Simulation summary

C54 TiSi$_{2}$(001) surface
functional: r2SCAN
γ$_{surf}$: 2.00 J/m²

La$_{2}$SnO (P4/nmm, No. 129)
functional: r2SCAN
bulk modulus B$_{0}$: 68 GPa

AgBi4Te6I (P3m1), no spin
functional: r2SCAN+D4
bulk modulus B$_{0}$: 25 GPa

Sr$_{7}$GaRu$_{8}$F$_{48}$ (P1, No. 1)
functional: r2SCAN
heat of formation: -2.77 eV/atom

ScMnPt2 (P4/mmm)
functional: r2SCAN
lowest E$_{f}$ (antisite pair): 0.73 eV

RuSn(110) surface (Pm$\bar{3}$m, No. 221), sites: 1
functional: RPA, on RPBE's structures
adsorption energy ΔE$_{ads}$ of F at the random-phase approximation (RPA) level: 0.28 eV

CdSnSbP (I212121)
functional: HSE06
computed band gap E$_{g}$: 0.38 eV

BaPt4GaGe (Cmmm), (311) surface
functional: r2SCAN+rVV10
work function: 3.27 eV

Mo5C2 (C2/c), dilute In solute
functional: r2SCAN
enthalpy of solution of In: 1.50 eV
enthalpy of solution of In at saturation: 1.57 eV
In impurity relaxation volume Ω$_{rel}$: 5.2 Å³

UTa2O7 (Imma)
functional: r2SCAN+U
D$_{calc}$: 8.28 g/cm^3
decomposition energy ΔE$_{d}$ (compound minus competing phases): 36 meV per atom

half-Heusler MgPtSb(110) surface (F$\bar{4}$3m, No. 216)
functional: r2SCAN
γ$_{surf}$: 0.99 J/m²

Zr$_{2}$C (P$\bar{3}$m1, No. 164)
functional: r2SCAN
maximum on-site magnetic moment: 0.08 μB
magnetization: 0.00 T
magnitude of the spin polarization at the Fermi level: 0.00 %
energy of the lowest non-ferromagnetic order relative to the ferromagnetic state: -13 meV per magnetic atom

CdGaSbTe(100) surface (Pmn2$_{1}$, No. 31), against: TiO2
functional: HSE06, as a correction to r2SCAN+rVV10
HSE06 ionisation potential (IP): 5.14 eV
depth of the HSE06 conduction band minimum below the vacuum level: 3.89 eV

scheelite SrWO4 (I41/a), (001) surface
functional: band alignment (HSE06, as a correction to r2SCAN+U)
ΔE$_{c}$ relative to InP (HSE06): 1.91 eV
HSE06 VBO for holes coming from InP: 2.79 eV
limiting energy barrier from InP at the lowest-energy facet with the HSE06 hybrid functional: 1.91 eV

MnNi7 (Fm-3m), (111) surface
functional: the study of adsorption in BEEF-vdW (on RPBE's structures)
Bayesian error estimate σ for the adsorption energy of hydrogen (BEEF-vdW): 0.08 eV
Bayesian error estimate σ for the adsorption energy of sulfur (BEEF-vdW): 0.14 eV
BEEF-vdW ensemble uncertainty in the adsorption energy difference between H and S: 0.10 eV

FeNi$_{12}$Ge$_{3}$ (P4/mmm, No. 123)
functional: r2SCAN
D$_{calc}$: 9.23 g/cm^3
decomposition energy ΔE$_{d}$ (compound minus competing phases): 9 meV per atom
E$_{coh}$: 4.72 eV/atom
Fermi-level density of states: 0.50 per eV per atom

KInSe$_{2}$ (I$\bar{4}$2d, No. 122)
functional: HSE06
computed band gap E$_{g}$: 2.26 eV
experiment: KInSe2 (C2/c): optical gap = 2.71 eV (at an unstated temperature, from a Tauc plot of absorption, on a film)

YMgAg(21$\bar{3}$0) surface (P$\bar{6}$2m, No. 189)
functional: r2SCAN
γ$_{surf}$: 1.10 J/m²

Ti$_{4}$TaC$_{5}$ (I4/mmm, No. 139)
functional: r2SCAN
net spin moment: 0.00 μB per atom

Hf4ZrC5 (I4/m), neutral C vacancy
functional: r2SCAN
change in net spin moment caused by a single vacancy: 0.00 μB

Hg8Cd7IrTe8Se8 (P1)
functional: r2SCAN+rVV10
D$_{calc}$: 7.15 g/cm^3
E$_{coh}$: 2.31 eV/atom

Zn4Te3Se (P-43m), Cu on Zn's site
functional: r2SCAN+rVV10, against HSE06's band edges
acceptor transition level relative to the valence band maximum: 0.63 eV
deepest defect energy level (above the VBM or below the CBM, whichever is closer): 0.63 eV
defect luminescence band maximum: 1.30 eV
classical energy barrier to non-radiative capture at the defect: 2.64 eV

CaAlGe$_{2}$(10$\bar{1}$0) surface (P$\bar{3}$m1, No. 164)
functional: r2SCAN
work function: 3.03 eV

Na$_{3}$Fe$_{5}$O$_{9}$ (C2/c, No. 15)
functional: r2SCAN+rVV10
surface energy weighted by Wulff facet area fractions: 1.07 J/m²
relative area of the most exposed facet family in the Wulff construction: 34 %
ECS flatness: 1.49